DFT results

K3H2F in I4/mmm | SevenNet-0 (machine-learned potential) | shear modulus (VRH average): 11.39 GPa | VRH-averaged elastic modulus E: 29.51 GPa | C11: 40.10 GPa | C12: 20.63 GPa | C13: 13.49 GPa | C33: 40.95 GPa
TiIrHgAl in F-43m | PET-MAD-S 1.6 (machine-learned potential) | shear modulus (VRH average): 25.02 GPa | VRH-averaged elastic modulus E: 71.43 GPa | C11: 175.7 GPa | C12: 157.5 GPa | C44: 47.91 GPa | Poisson's ratio from the Hill-averaged bulk and shear moduli: 0.427
CdAsP in C2 | PBEsol | shear modulus (VRH average): 24.11 GPa | VRH-averaged elastic modulus E: 62.03 GPa | Poisson's ratio from the Hill-averaged bulk and shear moduli: 0.287 | aggregate compressional wave velocity V_P: 3.918 km s⁻¹ | S-wave velocity of the polycrystalline material: 2.143 km s⁻¹
HgSnN2 in I-42d | PBEsol+SOC | shear modulus (VRH average): 40.52 GPa | VRH-averaged elastic modulus E: 109.9 GPa | C11: 158.3 GPa | C12: 114.6 GPa | C13: 111.4 GPa | C33: 157.8 GPa
Nb4AuC2S in P-6m2 | MACE-MPA-0 (machine-learned potential) | shear modulus (VRH average): 73.85 GPa | VRH-averaged elastic modulus E: 192.5 GPa | C11: 254.9 GPa | C12: 95.46 GPa | C13: 129.8 GPa | C33: 251.8 GPa
Cd2Hg2SeTe3 in R3m | PBEsol | shear modulus (VRH average): 14.02 GPa | VRH-averaged elastic modulus E: 37.98 GPa | C11: 66.65 GPa | C12: 34.54 GPa | C13: 29.90 GPa | C33: 70.26 GPa
B4NP2As in Pmm2 | PBEsol | shear modulus (VRH average): 145.7 GPa | VRH-averaged elastic modulus E: 345.9 GPa | Poisson's ratio from the Hill-averaged bulk and shear moduli: 0.187 | theoretical Vickers hardness (H_v, empirical model): 22.00 GPa | aggregate compressional wave velocity V_P: 9.938 km s⁻¹
CaAgPtGe2 in I-4m2 | PET-OMAD-S (machine-learned potential) | shear modulus (VRH average): 29.92 GPa | VRH-averaged elastic modulus E: 81.10 GPa | C11: 137.8 GPa | C12: 50.41 GPa | C13: 79.73 GPa | C33: 158.9 GPa
Sn7Ge6Pb2Si in Pm | SevenNet-l3i5 (machine-learned potential) | shear modulus (VRH average): 12.21 GPa | VRH-averaged elastic modulus E: 33.70 GPa | highest zone-center phonon frequency of the computed cell: 338.0 cm⁻¹ | enthalpy of mixing ΔH_mix from the Pm end members Sn7Ge6Si3 and Sn7Ge6Pb3: 15.84 meV per atom | Poisson's ratio from the Hill-averaged bulk and shear moduli: 0.380 | aggregate compressional wave velocity V_P: 3.308 km s⁻¹
Sr4SbAs in Cmcm | PBEsol | shear modulus (VRH average): 22.03 GPa | VRH-averaged elastic modulus E: 53.53 GPa | highest zone-center phonon frequency of the computed cell: 160.4 cm⁻¹ | enthalpy of mixing ΔH_mix from the I4/mmm end members Sr2Sb and Sr2As: 13.52 meV per atom | Poisson's ratio from the Hill-averaged bulk and shear moduli: 0.215 | aggregate compressional wave velocity V_P: 3.686 km s⁻¹
strontium (Sr) in Fm-3m | LDA | shear modulus (VRH average): 6.53 GPa | VRH-averaged elastic modulus E: 16.95 GPa | C11: 16.67 GPa | C12: 12.65 GPa | C44: 13.58 GPa | Poisson's ratio from the Hill-averaged bulk and shear moduli: 0.298 [observed: shear modulus 6.2 GPa (α (fcc)), Young's modulus 15.7 GPa (α (A1), 298 K), C11 14.7 GPa (single crystal, 298 K), C12 12.04 GPa (from measured phonon spectra), C44 9.9 GPa (from measured phonon spectra), Poisson's ratio 0.28 (fcc, polycrystal, derived from measured elastic moduli)]
In4GaAsSb4 in Imm2 | PET-OMat-S (machine-learned potential) | shear modulus (VRH average): 20.29 GPa | VRH-averaged elastic modulus E: 51.96 GPa | Poisson's ratio from the Hill-averaged bulk and shear moduli: 0.280 | theoretical Vickers hardness (H_v, empirical model): 3.064 GPa | aggregate compressional wave velocity V_P: 3.521 km s⁻¹ | S-wave velocity of the polycrystalline material: 1.945 km s⁻¹
Li2SnI6 in R-3 | PET-OMAD-S+D3(BJ) (machine-learned potential) | shear modulus (VRH average): 11.09 GPa | VRH-averaged elastic modulus E: 28.42 GPa | C11: 44.80 GPa | C12: 12.33 GPa | C13: 13.28 GPa | C33: 30.15 GPa
RbAg3Mg4Sb4 in I4mm | PET-OMAD-S (machine-learned potential) | shear modulus (VRH average): 11.18 GPa | VRH-averaged elastic modulus E: 28.01 GPa | highest zone-center phonon frequency of the computed cell: 317.1 cm⁻¹ | Poisson's ratio from the Hill-averaged bulk and shear moduli: 0.253 | aggregate compressional wave velocity V_P: 2.725 km s⁻¹ | S-wave velocity of the polycrystalline material: 1.567 km s⁻¹
SrMg2P2O8 in R-3 | SevenNet-0 (machine-learned potential) | shear modulus (VRH average): 44.01 GPa | VRH-averaged elastic modulus E: 108.1 GPa | C11: 182.7 GPa | C12: 65.03 GPa | C13: 32.17 GPa | C33: 64.40 GPa
In2S2BrI in Pmm2 | PET-OMat-S+D3(BJ) (machine-learned potential) | shear modulus (VRH average): 16.45 GPa | VRH-averaged elastic modulus E: 40.61 GPa | Poisson's ratio from the Hill-averaged bulk and shear moduli: 0.234
Rb2YSbTe4 in P2/m | PBEsol | shear modulus (VRH average): 16.70 GPa | VRH-averaged elastic modulus E: 42.08 GPa | Poisson's ratio from the Hill-averaged bulk and shear moduli: 0.260 | aggregate compressional wave velocity V_P: 3.176 km s⁻¹ | S-wave velocity of the polycrystalline material: 1.808 km s⁻¹
CdMn2SnO6 in R3 | PET-OMat-S (machine-learned potential) | shear modulus (VRH average): 55.15 GPa | VRH-averaged elastic modulus E: 144.4 GPa | C11: 243.5 GPa | C12: 110.4 GPa | C13: 73.37 GPa | C33: 165.6 GPa
Li3YAs2 in P-3m1 | PET-MAD-S 1.6 (machine-learned potential) | shear modulus (VRH average): 43.78 GPa | VRH-averaged elastic modulus E: 104.1 GPa | C11: 124.0 GPa | C12: 27.48 GPa | C13: 21.82 GPa | C33: 113.0 GPa
beta-tin nitride in P6_3/m | PET-MAD-S 1.6 (machine-learned potential) | shear modulus (VRH average): 33.82 GPa | VRH-averaged elastic modulus E: 92.51 GPa | C11: 151.3 GPa | C12: 106.4 GPa | C13: 71.87 GPa | C33: 256.9 GPa [observed: Sn3N4 (γ, spinel, Fd-3m): shear modulus 64 GPa (nanoindentation)]
ZnCdGa4O8 in C2/m | GFN1-xTB (tight binding) | shear modulus (VRH average): 37.41 GPa | VRH-averaged elastic modulus E: 99.47 GPa | highest zone-center phonon frequency of the computed cell: 517.0 cm⁻¹ | enthalpy of mixing ΔH_mix from the Imma end members ZnGa2O4 and CdGa2O4: -27.77 meV per atom | Poisson's ratio from the Hill-averaged bulk and shear moduli: 0.329 | aggregate compressional wave velocity V_P: 4.935 km s⁻¹
Mg3TiPd4 in P4/mmm | PET-OMat-S (machine-learned potential) | shear modulus (VRH average): 28.03 GPa | VRH-averaged elastic modulus E: 76.66 GPa | C11: 108.2 GPa | C12: 89.10 GPa | C13: 90.69 GPa | C33: 111.1 GPa
BiInSe2 in R-3m | PET-OMAD-S (machine-learned potential) | shear modulus (VRH average): 15.63 GPa | VRH-averaged elastic modulus E: 41.66 GPa | C11: 68.86 GPa | C12: 25.95 GPa | C13: 36.61 GPa | C33: 44.09 GPa
Al3NP2 in P3m1 | PBEsol | shear modulus (VRH average): 47.50 GPa | VRH-averaged elastic modulus E: 123.4 GPa | C11: 161.9 GPa | C12: 68.38 GPa | C13: 59.45 GPa | C33: 232.0 GPa
SrOsRuO6 in P312 | PBEsol | shear modulus (VRH average): 37.52 GPa | VRH-averaged elastic modulus E: 100.1 GPa | highest zone-center phonon frequency of the computed cell: 675.9 cm⁻¹ | enthalpy of mixing ΔH_mix from the P-31m end members SrRu2O6 and SrOs2O6: -21.36 meV per atom | Poisson's ratio from the Hill-averaged bulk and shear moduli: 0.334 | aggregate compressional wave velocity V_P: 4.845 km s⁻¹
Ga5As4Sb in I-4m2 | GFN1-xTB (tight binding) | shear modulus (VRH average): 26.10 GPa | VRH-averaged elastic modulus E: 67.79 GPa | C11: 95.08 GPa | C12: 29.54 GPa | C13: 43.50 GPa | C33: 82.01 GPa
Ta2Nb4CN2 in C2 | SevenNet-0 (machine-learned potential) | shear modulus (VRH average): 73.25 GPa | VRH-averaged elastic modulus E: 201.6 GPa | Poisson's ratio from the Hill-averaged bulk and shear moduli: 0.376 | aggregate compressional wave velocity V_P: 6.001 km s⁻¹ | S-wave velocity of the polycrystalline material: 2.672 km s⁻¹ | Debye characteristic temperature from elastic data: 373.2 K
Ca4Se2BrCl3 in Cm | PBEsol | shear modulus (VRH average): 8.95 GPa | VRH-averaged elastic modulus E: 21.82 GPa | Poisson's ratio from the Hill-averaged bulk and shear moduli: 0.219 | aggregate compressional wave velocity V_P: 2.881 km s⁻¹ | S-wave velocity of the polycrystalline material: 1.728 km s⁻¹
Y4CS3 in I4/mmm | PET-OMAD-S (machine-learned potential) | shear modulus (VRH average): 60.19 GPa | VRH-averaged elastic modulus E: 148.9 GPa | C11: 241.9 GPa | C12: 22.16 GPa | C13: 28.04 GPa | C33: 208.7 GPa
La2RhCuC in P4/mmm | PET-MAD-S 1.6 (machine-learned potential) | shear modulus (VRH average): 34.37 GPa | VRH-averaged elastic modulus E: 92.47 GPa | C11: 172.2 GPa | C12: 46.33 GPa | C13: 46.45 GPa | C33: 297.9 GPa
Lu2InGaN4 in Amm2 | PBEsol | shear modulus (VRH average): 41.93 GPa | VRH-averaged elastic modulus E: 114.2 GPa | Poisson's ratio from the Hill-averaged bulk and shear moduli: 0.361 | aggregate compressional wave velocity V_P: 4.843 km s⁻¹ | S-wave velocity of the polycrystalline material: 2.256 km s⁻¹
LaRuNiP2 in I-4m2 | MACE-MPA-0 (machine-learned potential) | shear modulus (VRH average): 41.54 GPa | VRH-averaged elastic modulus E: 110.2 GPa | C11: 211.0 GPa | C12: 79.86 GPa | C13: 81.97 GPa | C33: 104.8 GPa